Calculated properties

DFT-PBEsol run on rock-salt InN (Fm-3m) finished: volume = 12.5 Å³/atom; vs experiment: InN (P63mc): volume 15.39 Å³/atom (diffraction)
DFT-PBEsol run on CrTiCN (R3m), under biaxial strain of +2% in the (0001) plane, other dimensions fixed (remark: not the ground state) finished: net moment = 0.47 μB/atom
DFT-PBEsol run on Na2Sb4O11 (R-3c), (10-10) in-plane biaxial strain of +1% finished: computed smallest direct gap = 0.786 eV
DFT-r2SCAN run on cubic BaCl2 (Fm-3m), uniaxial [001] strain of -1.5% finished: computed band gap = 5.95 eV
HSE06@PBE run on hexagonal Ge2Sb2Te5 (P-3m1) finished: computed band gap = 0.62 eV; vs experiment: optical gap 0.5 eV (hexagonal)
DFT-PBEsol run on Li2NiCuO4 (Imma) finished: net moment = 0.12 μB/atom
PET-OMAD-S (machine-learned potential) run on Ge3Si (R3m), -1% biaxial strain in the (10-10) plane finished: lowest optical phonon at the zone centre (negative if imaginary) = 61.99 cm⁻¹
DFT (LDA) run on SrCaZrMoO6 (Pmmm) finished: density of states within about 0.2 eV of the Fermi level = 0.316 states/eV per atom
DFT-HSE06 run on La3TiO6 (Pm) finished: net moment = 0.10 μB/atom
PET-OMat-S (machine-learned potential) run on MnZnTe2 (P-3m1) (remark: not the ground state) finished: energy of formation = -0.14 eV/atom
GLLB-SC run on ScCu2InO4 (C2/m) (remark: doubtful) finished: hole mass (harmonic mean over directions) = 3.339 m_e
PBE+D3 run on InTe (P6_3/mmc) finished: computed band gap = 0.22 eV; vs experiment: InTe (P63/mmc): band gap 2.1 eV (film, 1 layer, scanning tunnelling spectroscopy)
DFT-r2SCAN run on Ca2Cr2GeO7 (P-42_1m) finished: net moment = 0.50 μB/atom
revPBE run on Sr2AgCrO4 (P4/mmm) (remark: not the ground state; doubtful: it includes the strain energy of another functional's geometry) finished: energy of formation = -1.63 eV/atom
PET-OMat-S (machine-learned potential) run on BaPb7Zn4S12 (Pm) finished: energy of formation = -0.71 eV/atom
PET-OMAD-S (machine-learned potential) run on ZrAgZnC2 (I-4m2), -0.8% biaxial strain in the (001) plane (remark: without LO-TO splitting) finished: top optical phonon = 650 cm-1